First-principles data

When ordered TlCl0.5I0.5 (Amm2) is calculated with DFT (LDA), the electron effective mass is 0.30 m_e.
When Ta2MoC3 (I4/mmm) (-1% [100] uniaxial strain) is calculated with PET-OMat-S (machine-learned potential), the volume is 10.9 Å³/atom.
We ran DFT (LDA) on Ti2Al3C4 (P6_3/mmc) (remark: doubtful: it includes the strain energy of another functional's geometry) and found that its formation energy is -0.44 eV/atom.
We ran DFT (LDA) on MnFe3 (C2/m) (at 2 GPa) (remark: doubtful) and found that its volume is 9.7 Å³/atom.
When Ba2FeVO6 (Pmm2) (-4.5% biaxial strain parallel to (100), zero out-of-plane strain) is calculated with DFT-PBEsol, the density of states within about 0.2 eV of the Fermi level is 0.254 states/eV per atom, the spin polarisation near the Fermi level is -30.56 %, the largest spin moment on one atom is 2.519 μB and the mean in-plane stress, positive in tension is -12.65 GPa.
We ran DFT-PBE on ZrNiSi2 (Pmn2_1) (-3% [001] uniaxial strain) and found that its volume is 14.3 Å³/atom.
As measured, unstrained CoFe (phase not stated) has a density of 8.3 g/cm³ (Permendur, nominal 50% Co). When CoFe (Cmmm) (-0.5% [001] uniaxial strain) is calculated with DFT-PBEsol, the lattice constant a is 2.790 Å, the lattice constant b is 3.973 Å, the lattice constant c is 3.919 Å, the density is 8.776 g/cm³, the mean distance to the nearest neighbour is 2.405 Å and the shortest distance from Fe to its first shell of neighbours is 2.405 Å.
When TiSiC2 (P3m1) is calculated with PET-OMat-S+D3(BJ) (machine-learned potential), the volume is 11.6 Å³/atom.
Measurements on Sn (Fd-3m) find a volume of 34.19 Å³/atom (diffraction). When α-Sn is calculated with DFT-PBEsol, the volume is 34.8 Å³/atom.
When Cd2SeTe (R3m) (-1.2% biaxial strain in the (0001) plane) is calculated with DFT-PBEsol, the strain normal to the (0001) plane is 1.055 %.
We ran DFT-PBEsol on stannite-type Ag2ZnSnS4 (+1.5% biaxial strain parallel to (110), zero out-of-plane strain) and found that its mean distance to the nearest neighbour is 2.415 Å, its shortest distance from Zn to its first shell of neighbours is 2.361 Å and its longest distance from Zn to its first shell of neighbours is 2.373 Å.
We ran DFT-PBEsol on ordered Sn0.25Ge0.25Si0.5O2 (C2) and found that its hole mass (harmonic mean over directions) is 3.443 m_e.